{"formula": "Ge2BiGa3S8", "sg": "C222", "xc": "PET-OMat-S (machine-learned potential)", "remark": "without LO-TO splitting", "highest optical phonon frequency at Γ [cm⁻¹]": 332}
{"formula": "SrCaRu2O6", "sg": "P4/mmm", "xc": "PBE", "electronic density of states near the Fermi level (within about 0.2 eV) [states/eV per atom]": 0.390, "degree of spin polarisation around E_F [%]": -14.74, "maximum local spin moment [μ_B]": 1.093}
{"formula": "V2IrB2", "sg": "Pnnm", "xc": "PBE", "a [Å]": 7.174, "lattice parameter b [Å]": 9.260, "cell length c [Å]": 3.098}
{"formula": "HfTiV4H8", "sg": "I-4", "case": "at 16 GPa", "xc": "r²SCAN", "electronic density of states near the Fermi level (within about 0.4 eV) [states/eV per atom]": 0.434}
{"formula": "InScO3", "sg": "P6_3/mmc", "xc": "GW (G0W0@PBE)", "theoretical E_g [eV]": 3.59}
{"formula": "TaInS2", "sg": "P-6m2", "xc": "r²SCAN+rVV10", "theoretical E_g [eV]": 0.00}
{"formula": "ZrWMo2N4", "sg": "P2/m", "xc": "PBEsol", "shortest N nearest-neighbour distance [Å]": 2.133, "longest N bond length in the first coordination shell [Å]": 2.255}
{"formula": "TaSe2", "sg": "P63/mmc", "xc": "PBE+D3(BJ)", "ρ × λ parallel to the c axis [10⁻¹⁶ Ω m²]": 88.46}
{"formula": "β-trigermanium tetranitride", "case": "+2.4% biaxial strain in the (0001) plane", "xc": "PBEsol", "remark": "doubtful", "elastic strain energy [meV atom⁻¹]": 17.06}
{"formula": "fcc gold", "observed": "shear modulus = 27 GPa (approximate value), Young's modulus = 74.5 GPa (fcc), C11 = 192.44 GPa (single crystal, 296.5 K), C12 = 164 GPa (single crystal, 298 K, adiabatic)", "xc": "PBE", "electronic density of states near the Fermi level (within about 0.2 eV) [states/eV per atom]": 0.294, "mean Fermi speed [10⁵ m/s]": 13.14, "modulus of rigidity (Hill average) [GPa]": 18.70, "aggregate Young's modulus Y (VRH) [GPa]": 53.75, "C11 [GPa]": 157.5, "C12 [GPa]": 135.7}
{"formula": "CaLaAlO4", "sg": "I4mm", "xc": "SevenNet-l3i5 (machine-learned potential)", "bulk elastic modulus [GPa]": 154}
{"formula": "AuCu3Sn4", "sg": "Pmma", "xc": "PET-MAD-S 1.6 (machine-learned potential)", "cell volume per atom [A^3/atom]": 19.9}
{"formula": "zinc monoxide (ZnO)", "sg": "F-43m", "observed": "ZnO (P63mc): hole mass = 0.59 m_e (overall value)", "xc": "LDA (VWN)", "hole effective mass (harmonic mean over directions) [m_e]": 0.355}
{"formula": "CsKZnSe2", "sg": "P-4m2", "xc": "HSE06@PBE", "theoretical lowest direct band-gap energy E_dir [eV]": 1.986}
{"formula": "HfZrTiN3", "sg": "P3m1", "case": "+1% uniaxial strain along [0001]", "xc": "PBEsol", "average transverse strain [%]": -0.304}
{"formula": "Pt2NCl", "sg": "P-4m2", "case": "-1.6% biaxial strain in the (001) plane", "xc": "PBE", "average in-plane stress (tensile positive) [GPa]": -2.463}
{"formula": "Ru3Co2Ni3", "sg": "P-4m2", "xc": "r²SCAN", "theoretical E_g [eV]": 0.00}
{"formula": "WMo3Se12", "sg": "Pm", "xc": "LDA", "remark": "doubtful", "effective mass of electrons [m_e]": 0.74}
{"formula": "TaNbP2", "sg": "Imm2", "case": "+3% uniaxial strain along [010]", "xc": "LDA", "cell volume per atom [A^3/atom]": 15.5}
{"formula": "Ge4SSe3", "sg": "Pm", "case": "+1% uniaxial strain along [010]", "xc": "GW (G0W0@PBE)", "theoretical lowest direct band-gap energy E_dir [eV]": 1.276}
{"formula": "Ga2NP", "sg": "Cm", "xc": "PBE", "theoretical E_g [eV]": 0.00}
{"formula": "LuRu5", "sg": "P6/mmm", "xc": "PBE", "electronic density of states near the Fermi level (within about 0.2 eV) [states/eV per atom]": 1.786, "degree of spin polarisation around E_F [%]": 0.29, "maximum local spin moment [μ_B]": 0.354}
{"formula": "Co2Pt2SiGe", "sg": "Pm", "xc": "PBE", "average nearest-neighbor distance at the 13-coordinate Pt site [Å]": 2.774}
{"formula": "α-trisilicon tetranitride", "case": "+3% biaxial strain in the (0001) plane", "observed": "unstrained Si3N4 (P31c): volume = 10.49 Å³/atom (diffraction)", "xc": "PBEsol", "cell volume per atom [A^3/atom]": 11.1}